crystal & space group & system & theory & remark & result & experiment \\
\hline
Ca2RuNbO6 & I4/m & - & MACE-MPA-0 (machine-learned potential) & - & cell volume per atom 12.3 Å³ per atom & - \\
ST12 germanium & - & - & GGA-PBEsol & - & cell volume per atom 20.7 Å³ per atom & volume 20.45 Å³/atom (diffraction) \\
Sn2GeSe6 & - & sheet & PET-OMat-S (machine-learned potential) & - & average in-plane Young's modulus of the sheet 51.71 N/m & - \\
CdSnO$_{2}$ & Cmc2$_{1}$ & - & rVV10 & doubtful: the gap is so narrow that the bands may be inverted & harmonic average of the effective mass of holes over crystal directions 0.655 m₀ & - \\
Ba$_{2}$S$_{3}$ & I4$_{1}$md & uniaxial [001] strain of +3% & vdW-DF-cx & - & cell volume per atom 28.3 Å³ per atom & - \\
rammelsbergite (nickel diarsenide) & - & biaxially strained by +1.6% in the (001) plane & GGA-PBEsol & - & cell volume per atom 16.2 Å³ per atom & unstrained NiAs2 (Pnnm): volume 16.29 Å³/atom (diffraction) \\
Ba$_{3}$SnTi$_{2}$O$_{9}$ & P4/mmm & uniaxial [001] strain of -1.6% & GGA-PBE & - & cell volume per atom 13.5 Å³ per atom & - \\
Si$_{2}$Bi$_{3}$PO$_{14}$ & P1 & - & MACE-MPA-0 (machine-learned potential) & - & bulk modulus K 41 GPa & - \\